DFT results

formula & symmetry & case & theory & remark & result & observed \\
\hline
WNbS2Se2 & P3m1 & - & HSE06+D3(BJ) & - & average DOS within approximately ±0.2 eV of the Fermi level 0.358 states/eV per atom & - \\
RbKCsTiOF5 & Imm2 & - & v2-sregTM & - & calculated band-gap energy 4.45 eV & - \\
Ba2CaSeO6 & Fm-3m & - & GW (G0W0@r2SCAN) & - & calculated min. direct gap 4.803 eV & - \\
magnesium cyanamide (MgCN2) & R-3m & +0.75% shear strain between [11-20] and [1-100] & PBEsol & - & static relative permittivity 8.5 & - \\
CaLa2Se4 & Fd-3m & - & r2SCAN & - & static relative permittivity 12.3 & - \\
In2Al2PAs3 & R3m & +3.38% shear strain between [1-100] and [11-20] & r2SCAN & without LO-TO splitting & maximum zone-center phonon frequency (no LO-TO splitting) 374 cm-1 & - \\
Hf2Nb2Cu & I4/mmm & - & PBEsol & - & volume 17.8 Å³/atom & - \\
CaBi2ZrO6 & R3 & at 1.5 GPa & r2SCAN+D3(BJ) & - & static relative permittivity 38.2 & - \\
Na2ThAs2 & P-3m1 & +2.4% biaxial strain in the (11-20) plane, other dimensions held & r2SCAN & - & frequency of the lowest Γ-point optical mode (negative values denote imaginary frequencies) 92.62 cm-1 & - \\
InGaN2 & R3m & +2% biaxial strain in the (0001) plane & HLE17 & - & calculated min. direct gap 0.577 eV & In0.5Ga0.5N (alloy, wurtzite, P63mc): band gap = 1.75 eV (film, 295 K, optical absorption) \\
YScAg4 & C2/m & +1.5% biaxial strain in the (010) plane, other dimensions held & PBEsol & - & frequency of the lowest Γ-point optical mode (negative values denote imaginary frequencies) 74.38 cm-1 & - \\
Mg2Pd3Sb & P-3m1 & -1.2% biaxial strain in the (0001) plane & r2SCAN & - & volume 16.3 Å³/atom & - \\